We ran GGA-PBEsol on inverse spinel Fe2CoO4 (space group Imma) and found that its lattice constant a is 5.847 Å, its b is 5.755 Å and its c-axis lattice parameter is 8.224 Å.

When corundum-type Mg4Ta2O9 (space group P-3c1) is calculated with r2SCAN+D3, the cell volume per atom is 10.7 A^3/atom. In the lab, it shows a volume of 10.82 Å³/atom (diffraction).

We ran GGA-PBEsol on C14 Laves phase Fe2Nb and found that its E_form is -0.18 eV per atom. Measurements on it find a formation enthalpy of -40.8 kJ/mol (C14 Laves (MgZn2 type), drop solution calorimetry).

When zinc-blende InSb (space group F-43m) is calculated with r2SCAN+rVV10, the computed energy band gap is 0.11 eV. Experimentally, it has a band gap of 0.18 eV (zincblende, 298 K).

When Lu5Ge3 (space group P63/mcm) is calculated with r²SCAN, the E_form is -0.87 eV per atom. In the lab, Lu5Ge3 (P63/mcm) shows a formation enthalpy of -744.8 kJ/mol (298.15 K).

We ran RPBE on CdI2-type CoBr2 (remark: of the electrons alone, at long wavelengths) and found that its refraction index is 2.11 and its birefringence δ is 0.778.

When marcasite RuP2 is calculated with r²SCAN, the E_form is -0.68 eV per atom.

When rutile-type ZnF2 is calculated with GGA-PBEsol, the cell volume per atom is 11.6 A^3/atom. Experimentally, it has a volume of 11.56 Å³/atom (diffraction).